crystal  space group  functional  result  expt.
Fe2 Ga5 Zr4  P2/m  r²SCAN  Ga 4p orbital occupancy per atom 2.2; normalized first moment of the occupied Ga 4p projected density of states about E_F -2.82 eV  -
Cu1 F6 K2 Ni1  P4/mmm  HSE  theoretical VBM–CBM gap 2.34 eV  -
CaMg2N2 (calcium magnesium nitride)  P-3m1  HSE  theoretical VBM–CBM gap 3.26 eV  band gap = 3.2 eV (trigonal P-3m1, powder, 300 K, diffuse reflectance)
Cu7 Mg1 O20 Y8  P1  HSE  theoretical E_g^dir 3.19 eV  -
F9 Pb1 Tl3 Zn2  P-3m1  r²SCAN  cell volume per atom 16.3 A^3/atom  -
Bi2 Fe1 La4  I4/mmm  r2SCAN+rVV10  absorptive part of the interband relative permittivity at 0.5 eV 35; absorptive part of the interband relative permittivity at 0.75 eV 25; absorptive part of the interband relative permittivity at 1 eV 16; absorptive part of the interband relative permittivity at 1.25 eV 15; absorptive part of the interband relative permittivity at 1.5 eV 14; absorptive part of the interband relative permittivity at 2 eV 13  -
C11H6ClO3P  P-1  HSE  theoretical E_g^dir 3.34 eV; theoretical band gap with SOC 3.34 eV  -
Cu5 Y1 Zn7  Imm2  r²SCAN  λ_dip (reflectance) 400 nm; dip reflectance 46 %  -